Calculated properties

At the GGA-PBE level, SnHf3O8 [Amm2] (uniaxial strain ∥ [001]: +1.5%) shows a volume of 11.6 Å³ per atom.
In experiments on InTe (Fm-3m), the volume is 29.22 Å³/atom (diffraction). At the PBE+D3 level, InTe [Fm-3m] shows a volume of 30.4 Å³ per atom.
At the revPBE+D3(BJ) level, Sn2CSi5 [Cmm2] shows a volume of 19.8 Å³ per atom.
According to WC, Al2Ir [P4/mmm] has a volume of 17.0 Å³ per atom.
According to PET-OMAD-S (machine-learned potential), AlGa2As3 [P3m1] (-0.8% (10-10) biaxial strain) has a volume of 22.5 Å³ per atom.
According to PET-OMAD-S (machine-learned potential), Nb2TiCN2 [P3m1] has a volume of 10.3 Å³ per atom.
At the CHGNet 0.3.0 (machine-learned potential) level, ordered Sc0.5Al0.5N [C2/m] shows a volume of 10.0 Å³ per atom.
When CaSO4 (Cmcm) is measured, the volume is 12.73 Å³/atom (diffraction). According to PET-MAD-S 1.6 (machine-learned potential), CaSO4 [F-43m] has a volume of 25.4 Å³ per atom.
According to PBE+U, Cr2CaSiO6 [C2] has a volume of 11.9 Å³ per atom.
At the GGA-PBEsol level, Y2ScGaN4 [P2/m] shows a volume of 12.4 Å³ per atom.
At the GGA-PBEsol level, ordered TiSi0.5Ge0.5 [P21/m] shows a volume of 15.0 Å³ per atom.
According to GGA-PBEsol, TaWCo6 [P-6m2] (+1.2% uniaxial strain along [11-20]) has a volume of 11.5 Å³ per atom.